Simulation summary

Formula & Space group & System & Theory & Remark & Highest zone-center phonon [cm-1] & measured \\
\hline
Y2Ni2Ga & Immm & +1.5% biaxial strain in the (001) plane, other dimensions held & PET-OMat-S (machine-learned potential) & without LO-TO splitting & 182 & - \\
BiSbOS$_2$ & P4/nmm & -3% biaxial strain in the (001) plane & SevenNet-l3i5+D3(BJ) (machine-learned potential) & without LO-TO splitting & 518 & - \\
MgPbCdZnTe4 & P2/m & on the lattice of MgPbCdSnTe4 & r2SCAN meta-GGA & without LO-TO splitting & 262 & - \\
Ga$_7$NSb$_6$ & I$\bar{4}$m2 & on the lattice of Ga7NAs6 & PET-OMAD-S (machine-learned potential) & without LO-TO splitting & 431 & - \\
fluorine & Fmmm & at 3 GPa & rVV10 & without LO-TO splitting & 908 & - \\
Rh5Zn & P4/mmm & +2.4% biaxial strain in the (001) plane & HSE06 hybrid DFT & without LO-TO splitting & 233 & - \\
Ga$_5$P$_3$Sb$_2$ & R3m & on the lattice of In5P3Sb2 & PET-OMAD-S (machine-learned potential) & without LO-TO splitting & 277 & - \\
NiIrZrCd & F$\bar{4}$3m & - & DFT (PBEsol) & without LO-TO splitting & 194 & - \\
YBa$_3$ & Cmmm & - & DFT (PBEsol) & without LO-TO splitting & 104 & - \\
Mg$_2$BaN$_2$ & P$\bar{3}$m1 & - & BEEF-vdW & without LO-TO splitting & 461 & - \\
SrPd4In & F-43m & - & DFT (PBEsol) & without LO-TO splitting & 262 & - \\
Sr2Hf3O8 & C2/m & - & DFT (PBEsol) & without LO-TO splitting & 649 & - \\
VK$_3$S$_2$Se$_2$ & Cmm2 & - & DFT (PBEsol) & without LO-TO splitting & 485 & - \\
Ag$_2$Rb$_2$SeTe & P$\bar{6}$m2 & -2% biaxial strain in the (10-10) plane & DFT (PBEsol) & without LO-TO splitting & 173 & - \\
PbGe$_2$SSe$_2$ & P$\bar{3}$m1 & - & PET-MAD-S 1.6 (machine-learned potential) & without LO-TO splitting & 202 & - \\
SnZrS$_2$Te$_2$ & P3m1 & - & rVV10 & without LO-TO splitting & 282 & - \\
K2PdH6 & Fm-3m & - & DFT-LDA & without LO-TO splitting & 1977 & - \\
Sc$_2$NS & R3m & - & HSE06 hybrid DFT & without LO-TO splitting & 473 & - \\
magnesia & Fm$\bar{3}$m & +3% shear strain between [001] and [110] & r2SCAN meta-GGA & without LO-TO splitting & 399 & unstrained MgO (rocksalt, Fm-3m): highest zone-centre phonon 396 cm⁻¹ (single crystal, 300 K, infrared spectroscopic ellipsometry) \\
Al$_5$GaSb$_3$As$_3$ & P3m1 & - & r2SCAN meta-GGA & without LO-TO splitting & 371 & - \\
WVS₃Se & No. 156 & +1% biaxial strain in the (0001) plane & rVV10 & without LO-TO splitting & 391 & - \\
KFe2IO6 & R3 & - & r2SCAN meta-GGA & without LO-TO splitting & 702 & - \\
NiV$_2$Si$_2$ & Immm & - & PET-OMat-S (machine-learned potential) & without LO-TO splitting & 534 & - \\
WNbB$_2$ & Pmc2$_1$ & - & PET-OMat-S (machine-learned potential) & without LO-TO splitting & 638 & - \\